Relaxed structures from a DFT study of interstitial Zn in Si3N4 (P63/m)

They can include metastable forms and reference structures, such as a clean host or a free molecule. Learned potentials proposed many of the starting structures, and made any amorphous part.

A periodic cell (N48Si36Zn, charge +2), relaxed in r2SCAN:
85
Lattice="3.8028 -6.5866 5.8122 -7.6055 0 5.8122 -3.8028 -6.5866 -5.8122" pbc="T T T"
N -2.766 -8.782 -2.184
N -6.22 -6.391 -2.185
N -2.421 -4.591 -2.183
N -1.014 -10.988 -0.721
Si -3.585 -9.264 -0.731
N -5.173 -8.568 -0.73
N -9.008 -6.803 -0.72
N -1.406 -6.785 -0.728
Si -6.228 -5.441 -0.731
Si -1.595 -5.062 -0.73
N -4.831 -4.413 -0.73
N -1.387 -1.975 -0.721
Si -0.206 -10.493 0.737
N -7.607 -8.792 0.734
N -2.776 -8.765 0.721
N 0.007 -8.781 0.734
Si -6.01 -8.115 0.721
Si -8.984 -7.75 0.738
Si -1.379 -7.737 0.723
N -6.2 -6.391 0.72
N -2.431 -4.609 0.722
Si -4.02 -3.915 0.722
N -3.809 -2.193 0.734
Si -2.219 -1.521 0.737
Si 1.334 -5.424 2.149
Si -7.379 -2.723 2.15
Si -2.408 -12.025 2.181
Si -5.362 -11.619 2.15
N -3.789 -10.976 2.182
N -1.016 -11.006 2.178
Si -3.586 -9.252 2.17
N -5.186 -8.585 2.175
N -9.023 -6.793 2.18
N -1.385 -6.788 2.177
Si -6.218 -5.446 2.169
Si -9.207 -5.077 2.183
Si -1.605 -5.068 2.17
N -7.608 -4.407 2.182
N -4.839 -4.395 2.176
N -0.01 -4.384 2.182
Si 0.208 -2.663 2.182
N -1.371 -1.967 2.178
N -6.306 -11.322 3.623
Si -0.22 -10.513 3.633
N -7.602 -8.765 3.623
N -2.79 -8.759 3.624
N -0.019 -8.789 3.623
Si 1.556 -8.155 3.649
Si -6.002 -8.097 3.621
Si -8.994 -7.728 3.634
Si -1.398 -7.74 3.623
N -6.187 -6.382 3.623
N 1.55 -6.389 3.622
N -2.431 -4.626 3.625
Si -4.009 -3.93 3.622
N -3.789 -2.211 3.622
N -6.651 -2.054 3.623
Si -2.196 -1.524 3.633
Si -7.839 -10.446 3.65
Si -5.126 -1.165 3.651
Si -5.387 -11.669 5.105
N -3.812 -10.983 5.068
Si -3.598 -9.269 5.066
N -5.185 -8.571 5.076
N -1.397 -6.794 5.078
Si -6.226 -5.426 5.065
Si 1.39 -5.42 5.104
Si -1.584 -5.071 5.067
N -7.602 -4.384 5.068
N -4.827 -4.402 5.076
N 0.007 -4.401 5.067
Si -7.411 -2.677 5.105
N -6.225 -11.195 6.539
N -2.789 -8.773 6.523
Si -6.022 -8.096 6.512
Si -1.388 -7.757 6.513
N -6.201 -6.375 6.522
N 1.4 -6.384 6.538
N -2.418 -4.618 6.524
Si -3.999 -3.912 6.512
N -6.582 -2.186 6.539
N -5.117 -8.46 7.992
N -1.527 -6.792 7.993
N -4.766 -4.514 7.992
Zn -3.803 -6.588 8.784

A periodic cell (N48Si36Zn), relaxed in r2SCAN with forces of up to 0.11 eV/Å left:
85
Lattice="3.8028 -6.5866 5.8122 -7.6055 0 5.8122 -3.8028 -6.5866 -5.8122" pbc="T T T"
N -2.796 -8.761 -2.166
N -6.199 -6.395 -2.166
N -2.449 -4.631 -2.166
N -1.031 -11.01 -0.729
Si -3.6 -9.268 -0.716
N -5.182 -8.564 -0.715
N -9.029 -6.799 -0.729
N -1.426 -6.796 -0.716
Si -6.236 -5.446 -0.716
Si -1.608 -5.074 -0.716
N -4.835 -4.428 -0.715
N -1.384 -1.978 -0.729
Si -0.232 -10.521 0.734
N -7.617 -8.765 0.729
N -2.799 -8.765 0.737
N -0.035 -8.804 0.729
Si -6.018 -8.113 0.737
Si -9.005 -7.736 0.733
Si -1.399 -7.745 0.737
N -6.202 -6.39 0.738
N -2.443 -4.631 0.738
Si -4.027 -3.929 0.737
N -3.793 -2.218 0.729
Si -2.207 -1.53 0.734
Si -2.438 -12.038 2.188
Si -5.387 -11.649 2.189
N -3.802 -10.975 2.191
N -1.034 -11.018 2.188
Si -3.601 -9.261 2.191
N -5.185 -8.556 2.195
N -9.034 -6.794 2.188
N -1.432 -6.802 2.195
Si -6.23 -5.447 2.191
Si 1.349 -5.431 2.188
Si -9.216 -5.067 2.188
Si -1.612 -5.078 2.191
N -7.614 -4.416 2.191
N -4.827 -4.429 2.195
N -0.027 -4.394 2.191
Si -7.405 -2.706 2.189
Si 0.21 -2.682 2.188
N -1.376 -1.977 2.188
N -6.242 -11.186 3.633
Si -7.838 -10.474 3.641
Si -0.231 -10.517 3.642
N -2.804 -8.766 3.649
Si 1.556 -8.141 3.64
Si -9.002 -7.738 3.642
N -6.2 -6.386 3.649
N 1.375 -6.403 3.633
N -2.44 -4.635 3.649
N -6.576 -2.197 3.632
Si -2.211 -1.532 3.642
Si -5.161 -1.172 3.64
N -7.61 -8.767 3.652
N -0.036 -8.797 3.652
Si -6.014 -8.107 3.65
Si -1.406 -7.745 3.65
Si -4.023 -3.935 3.65
N -3.798 -2.223 3.651
Si -5.413 -11.663 5.088
N -3.819 -10.994 5.092
Si -3.598 -9.28 5.101
N -5.181 -8.559 5.11
N -1.431 -6.797 5.11
Si -6.248 -5.441 5.101
Si 1.373 -5.447 5.088
Si -1.598 -5.066 5.101
N -7.621 -4.392 5.092
N -4.832 -4.432 5.11
N -0.003 -4.401 5.092
Si -7.403 -2.677 5.088
N -6.253 -11.225 6.539
Si -6.054 -8.14 6.548
Si -1.358 -7.762 6.549
N 1.413 -6.393 6.539
Si -4.032 -3.885 6.549
N -6.604 -2.169 6.539
N -2.748 -8.831 6.551
N -6.286 -6.402 6.55
N -2.412 -4.553 6.551
Zn -3.815 -6.596 7.769
N -5.265 -8.707 8.001
N -1.259 -6.795 8.001
N -4.917 -4.285 8.002

A periodic cell (N48Si36Zn, charge -1, atomic moments summing to 0.4 μB), relaxed in r2SCAN with forces of up to 0.14 eV/Å left:
85
Lattice="3.8028 -6.5866 5.8122 -7.6055 0 5.8122 -3.8028 -6.5866 -5.8122" pbc="T T T"
N -2.802 -8.755 -2.162
N -6.19 -6.389 -2.162
N -2.46 -4.642 -2.162
N -1.029 -10.993 -0.714
Si -3.591 -9.264 -0.704
N -5.171 -8.552 -0.714
N -9.031 -6.794 -0.727
N -1.439 -6.802 -0.714
Si -6.231 -5.448 -0.708
Si -1.618 -5.081 -0.711
N -4.827 -4.436 -0.714
N -1.38 -1.956 -0.717
Si -0.211 -10.484 0.743
N -7.622 -8.76 0.727
N 0.038 -8.773 0.739
Si -6.018 -8.118 0.737
Si -1.355 -7.751 0.746
Si -9.008 -7.733 0.734
N -6.198 -6.395 0.743
N -2.445 -4.641 0.745
Si -4.025 -3.937 0.74
N -3.78 -2.234 0.722
Si -2.21 -1.52 0.739
N -2.773 -8.779 0.751
Si -2.47 -12.026 2.19
N -3.862 -11.003 2.198
N -1.053 -10.997 2.186
Si -3.615 -9.292 2.194
N -5.183 -8.547 2.189
N -9.036 -6.797 2.193
N -1.437 -6.806 2.208
Si -6.226 -5.458 2.203
Si 1.323 -5.411 2.193
Si -9.217 -5.074 2.199
Si -1.616 -5.085 2.198
N -7.613 -4.432 2.209
N -4.822 -4.439 2.201
N -0.046 -4.37 2.216
Si -7.389 -2.722 2.21
Si 0.198 -2.668 2.197
N -1.382 -1.965 2.192
Si -7.835 -10.485 3.647
Si -0.236 -10.514 3.64
N -7.624 -8.772 3.64
Si 1.567 -8.13 3.646
Si -9.004 -7.743 3.645
N 1.378 -6.39 3.633
N -6.558 -2.21 3.646
Si -2.209 -1.524 3.647
Si -5.152 -1.178 3.644
N -6.232 -11.144 3.672
N -2.798 -8.783 3.651
N -0.028 -8.796 3.656
Si -6.021 -8.134 3.652
Si -1.404 -7.752 3.656
N -6.203 -6.398 3.663
N -2.447 -4.649 3.655
Si -4.026 -3.937 3.66
N -3.785 -2.23 3.667
Si -5.41 -11.644 5.097
N -3.808 -11.005 5.11
Si -3.597 -9.291 5.102
N -5.198 -8.632 5.077
N -1.402 -6.802 5.116
Si -6.28 -5.427 5.104
Si 1.381 -5.439 5.093
Si -1.591 -5.062 5.104
N -7.647 -4.374 5.082
N -4.872 -4.397 5.104
N 0.004 -4.395 5.095
Si -7.406 -2.668 5.089
N 1.416 -6.385 6.541
N -2.404 -4.503 6.52
Si -4.043 -3.884 6.54
N -6.61 -2.165 6.547
N -6.249 -11.232 6.559
N -2.717 -8.891 6.56
Si -5.93 -8.047 6.554
Si -1.346 -7.781 6.555
N -6.443 -6.347 6.557
Zn -3.817 -6.6 7.3
N -5.226 -8.693 8.044
N -1.187 -6.842 8.003
Si -1.695 -5.142 8.008
N -4.913 -4.299 8.001
